Calculated properties

HSE06 hybrid DFT predicts that FeGe2F6 [P-1, no. 2] (-2% biaxial strain in the (001) plane) has a calculated Eg of 3.35 eV. DFT (PBEsol) predicts that FeMoB2 [Amm2] has an electronic DOS in a window of about ±0.2 eV centered on the Fermi energy of 0.560 states/eV per atom, a Fermi velocity averaged over the Fermi surface of 3.319 10⁵ m/s, a spin polarization near the Fermi level of -20.62 % and a max. atomic spin moment ms of 1.612 μB. PET-OMAD-S (machine-learned potential) predicts that BeCu2GeSe4 [I-42m, no. 121] has a B0 of 70 GPa. HSE06 hybrid DFT predicts that Sc2CoIn8 [P4/mmm, no. 123] has a ΔHf of -0.24 eV atom⁻¹. DFT-LDA predicts that GaNbO4 [C2/m] (-0.75% uniaxial strain along [100]) has a calculated smallest valence-to-conduction band gap at the same k-point of 3.822 eV. HSE06 hybrid DFT gives BaCa2Al [Cmcm] (on the lattice of BaCa2Sn) an electronic DOS in a window of about ±0.2 eV centered on the Fermi energy of 0.832 states/eV per atom, a Hill-averaged shear modulus GH of 8.73 GPa, a polycrystalline Young's modulus (Hill) of 22.75 GPa, a Voigt-Reuss-Hill Poisson ratio ν_VRH of 0.303, a longitudinal sound speed in the polycrystalline material of 3.520 km s⁻¹ and a shear sound speed (polycrystalline) of 1.870 km s⁻¹. PBEsol+DMFT predicts that Cr2Co5Ni [I4/mmm, no. 139] has a largest lasting magnetic moment of any d shell in the paramagnetic regime of 1.505 μB, an instantaneous d-shell moment (maximum over sites) of 2.583 μB and a m*/m_band of 2.285. DFT (PBEsol) gives HfTi2N3 [C2/m, no. 12] (+1% biaxial strain in the (010) plane) a volume of 10.2 Å³/atom. In experiments on ZnTe (P63mc), the band gap is 2.3 eV (nanostructure, micro-photoluminescence of single nanowires at room temperature). TASK predicts that wurtzite ZnTe [P63mc] (-0.8% biaxial strain in the (10-10) plane) has a calculated smallest valence-to-conduction band gap at the same k-point of 2.592 eV. r2SCAN+D3(BJ) predicts that C12H14Ru [P212121, no. 19] (at 4.5 GPa) has a calculated smallest valence-to-conduction band gap at the same k-point of 3.139 eV. HLE17 gives Re2MoTe6 [C2/m, no. 12] a calculated Eg of 0.00 eV. rev-vdW-DF2 predicts that orthorhombic SiSe2 (+3% biaxial strain in the (001) plane) has a lowest optical phonon frequency at Γ (imaginary shown as negative) of 43.77 1/cm. MACE-MPA-0 (machine-learned potential) gives CoNi3Ag2 [P3m1, no. 156] a volume of 13.4 Å³/atom. MGGAC gives V3SnO8 [P2, no. 3] (+2.25% biaxial strain in the (100) plane, other dimensions held) a net magnetic moment μ of 0.25 μB/atom. DFT (PBEsol) gives Ir3Sn4 [C2/m, no. 12] (-2.4% uniaxial strain along [100]) a unit-cell parameter a of 12.18 Å, a cell parameter along the b axis of 4.218 Å, a c of 5.557 Å, a D_calc of 12.70 g/cm^3, an avg. NN distance rNN of 2.655 Å and a min. Sn–1NN distance of 2.607 Å. DFT (PBEsol) gives SrVSbO6 [P-1] (P-1 order with 33% unlike pairs) a median energy of optical transitions of 6.548 eV and an energy relative to the Cm ordering of -42.90 meV per atom.